DFT results

Formula	Symmetry	Case	Theory	Calculated lowest direct bandgap [eV]	lab value
AlAsInSb	R3m, #160	-3.6% biaxial strain in (0001), no Poisson relaxation	PBE0	1.388	-
MoS2Se2W	Pm, #6	-	HSE06@PBE	1.618	MoS2Se2W (alloy, P63/mmc): optical gap 1.74 eV (nanostructure, UV-Vis absorbance)